SrMgC₄ (space group Cmmm, no. 65) | DFT (PBEsol) (remark: without LO-TO splitting) | highest phonon wavenumber at q = 0 (without LO–TO splitting) 1932 cm^-1
BeCd4SeTe4 (space group R3m) | DFT (r2SCAN) (remark: without LO-TO splitting) | highest phonon wavenumber at q = 0 (without LO–TO splitting) 461 cm^-1
Au2Te2S (space group C2/m) | DFT (r2SCAN) (remark: without LO-TO splitting) | highest phonon wavenumber at q = 0 (without LO–TO splitting) 332 cm^-1
sodium aluminium hydride (space group Cmcm, no. 63), lattice fixed to that of NaGaH₄ | GAM (remark: without LO-TO splitting) | highest phonon wavenumber at q = 0 (without LO–TO splitting) 1813 cm^-1; vs observed: unstrained NaAlH4 (I41/a): highest zone-centre phonon = 1762 cm⁻¹ (Raman)
MoSi2-type Au₂Al, +3% biaxial strain parallel to (110), zero out-of-plane strain | PET-OMAD-S (machine-learned potential) (remark: without LO-TO splitting) | highest phonon wavenumber at q = 0 (without LO–TO splitting) 189 cm^-1
YCuOSe (space group P4/nmm), at 7.5 GPa | DFT (PBEsol) (remark: without LO-TO splitting) | highest phonon wavenumber at q = 0 (without LO–TO splitting) 554 cm^-1
HgCd₄Se₄Te (space group Imm2, no. 44) | DFT (r2SCAN) (remark: without LO-TO splitting) | highest phonon wavenumber at q = 0 (without LO–TO splitting) 185 cm^-1
CsCdTlCl₆ (space group P312, no. 149), (0001) biaxial strain, ε = +1.5% | DFT (r2SCAN) (remark: without LO-TO splitting) | highest phonon wavenumber at q = 0 (without LO–TO splitting) 245 cm^-1